DFT results

* MnOs (space group Pmma): r2SCAN formation energy -0.1 eV/atom
* Zr3Zn11 (space group #71): r2SCAN formation energy -0.3 eV/atom
* half-Heusler MgNiBi, (331) surface plane, no spin: r2SCAN surface energy 0.9 J/m2
* SrSi3 (space group #139): r2SCAN net magnetic moment 0.0 μB/atom
* P2O3F4 (space group #63): HSE06+D3 theoretical least direct gap 8.02 eV, density 2.24 g/cm³, energy above competing phases 26 meV/atom
* MgZrO3 (space group R3c): r²SCAN0 volume 11 Å³/atom
* PbTe (space group #194): r²SCAN+rVV10 volume 35 Å³/atom; vs experimental value: PbTe (Fm-3m): volume = 29.18 Å³/atom (diffraction)
* CaBeO2 (space group #152): r2SCAN net magnetic moment 0.0 μB/atom
* Ti4MoC5 (space group #166): r2SCAN shear modulus 207 GPa, Young's modulus 499 GPa
* Tl2NiMn2O6 (space group R-3): HSE06 (remark: the magnetic order is undecided) largest atomic moment 2.66 μB, magnetisation 0.24 T, lead of parallel spins over the best other order -13 meV per magnetic atom
* GaAs: r2SCAN density 5.28 g/cm³, energy above competing phases -454 meV/atom, cohesive energy 3.31 eV/atom; vs experimental value: density = 5.36 g/cm³ (zincblende), cohesive energy = 3.18 eV per atom
* Sr2NdMn2O7 (space group I4/mmm): r2SCAN (remark: 4f moments left out; the magnetic order is undecided) largest atomic moment 2.93 μB, magnetisation 0.55 T, size of the spin polarisation at Fermi level 100 %, lead of parallel spins over the best other order 4 meV per magnetic atom